| Formula | Space group | System | Functional | Remark | Result | measured |
|---|---|---|---|---|---|---|
| LaPtSi2 | Cmcm | - | r2SCAN meta-GGA | - | average DOS within approximately ±0.4 eV of the Fermi level 0.335 states/eV per atom | - |
| Al3As5In3P | P1 | tin dopant on a phosphorus site, 1 in 4 | WC | doubtful: it includes the strain energy of another functional's geometry | substitution energy 1.8 eV | - |
| Co2CrFe (100) | I-4m2 | 3.5 Å film | DFT-LDA | - | workfunction 4.1 eV | - |
| GdFe2 | Fd-3m | - | DFT (PBEsol) | - | cell length a 7.117 Å | a = 7.4 Å (X-ray diffraction) |